Computed values

- Cu2CaSiTe4 (Fmm2, orthorhombic): DFT (PBEsol) electron effective mass 0.52 electron masses
- VPt3S4Se4, Pt-site Fe (next to 3 S and 3 Se) in a sheet, 1 of 9 replaced: r2SCAN meta-GGA net spin moment of the cell 4.986 μB, largest spin moment on one atom 2.101 μB
- Ir2PdZn4 (I4/mmm, tetragonal), neutral vacancy on the Pd sublattice, simulation box of 28 atoms: r2SCAN meta-GGA mean outward shift of the defect site's first shell of neighbours -0.087 Å, largest shift of a host atom 0.087 Å
- La2C2O (C2/c), (010) surface, 8.6 Å film: DFT (PBEsol) surface energy 0.82 J/m²
- Cd7Se6Te (R3m, rhombohedral), Cd-site Bi (site 5 of 7), 1 of 21 replaced: r2SCAN meta-GGA calculated widest gap near the Fermi level 0.556 eV, calculated gap between filled and empty levels 0.000 eV
- magnesium telluride (100) (P4_2/mnm, tetragonal), 11.6 Å thick film: HSEsol calculated band gap 3.35 eV; vs expt.: bulk MgTe (F-43m): band gap = 3.6 eV
- In5GaP4Sb2 (C222, orthorhombic), neutral interstitial P, simulation box of 24 atoms: r2SCAN+SOC calculated widest gap near the Fermi level 0.362 eV, calculated gap between filled and empty levels 0.000 eV
- CuHgF5 (P-1), Al substituting for Hg, 1 in 4: MN15 (remark: doubtful) calculated widest gap near the Fermi level 2.109 eV, calculated gap between filled and empty levels 2.109 eV
- LaPd2GaGe (100) (P4/nmm, tetragonal), 8.6 Å thick film: r2SCAN meta-GGA work function 3.92 eV
- Ni8Sb (001) (I4/mmm, tetragonal), 5.4 Å thick film: MVS magnetic moment 0.52 μB per atom
- Ti2AlO5 (001) (Cmcm, orthorhombic), 9.7 Å thick film: HSE06 hybrid DFT (remark: doubtful: it includes the strain energy of another functional's geometry) surface energy 1.48 J/m²
- SiBiTe3, Sn substituting for Bi in a sheet, 16.7% Sn: r2SCAN meta-GGA (remark: doubtful) net spin moment of the cell 0.500 μB, largest spin moment on one atom 0.074 μB
- Ca4Mg3 (R-3), (10-10) surface, 8.6 Å film: HSEsol calculated band gap 0.00 eV
- Ti2TaNi (P4/mmm, tetragonal): MACE-MPA-0 (machine-learned potential) (remark: doubtful: it relaxed to a cell whose proportions differ from the given one's by over 8%) elastic constant C44 62.75 GPa, Poisson's ratio (Hill average) 0.390, longitudinal speed of sound in a polycrystal 4.742 km/s, transverse speed of sound in a polycrystal 2.017 km/s, elastic Debye temperature 272.0 K
- Ba4AuAg2 (C2/m, monoclinic): DFT (PBEsol) (remark: without LO-TO splitting) highest zone-center phonon 108 cm⁻¹
- MgCu2SiS2Se2 (C2, monoclinic), S-site As, 1 of 8 replaced: MS0 calculated widest gap near the Fermi level 1.387 eV, calculated gap between filled and empty levels 0.000 eV